DFT results

compound, symmetry, case, method, remark, computed lowest direct band-gap energy E_dir [eV], observed
Li₂SbNbS₆, R3, -, PBE, -, 0.566, -
Ca₂AlTaO₆ (calcium aluminum tantalum oxide), P4/mmm, -, PBE0, -, 4.318, -
wurtzite InP, P63mc, -, PBE, -, 0.498, "InP (P63mc): band gap 1.42 eV (nanostructure, 300 K, photoluminescence)"
Al₂GaP₂As, P3m1, -3% (101̄0) biaxial strain, PBE, -, 1.468, -
HfZrTi₂O₈ (hafnium zirconium titanium oxide), C222, -, HSE06, -, 3.747, -
Cd₂Ga₂O₅ (cadmium gallium oxide), P3̄m1, -, HSE06@PBE, -, 2.079, -
In₃GaSe₄ (indium gallium selenide), P3m1, -, HSE06@PBE, -, 0.956, -
Al₃Ga₂As₃Sb₂, R3m, -, HSEsol, -, 0.515, -
SrPbPI, Pmm2, -, LDA (VWN), doubtful: the gap is so narrow that the bands may be crossed or inverted, 1.047, -
SnGeSi6, P-42m, -, HSE06, -, 0.671, -
GeHf₂O₆, C222, +2% (100) biaxial strain, HSE06, -, 5.903, -
phosgenite-type Pb₂CO₃Br₂, -, at p = 7.5 GPa, WC, -, 2.611, -
CsCNS, Pnma, -0.5% biaxial strain in the (001) plane, r2SCAN, -, 4.631, -
Ga₄TeSe₂S, P3m1, +1% uniaxial strain parallel to [112̄0], PBE0@PBE, -, 1.627, -
MgGeO₃, C2/m, -, HSE06@PBE, -, 4.454, "MgGeO3 (Pbca): optical gap 5.68 eV (polycrystal, 295 K, diffuse reflectance)"
C, Fd3̄m, -, HSE06, -, 7.034, "smallest direct gap 7.4 eV (diamond, 300 K)"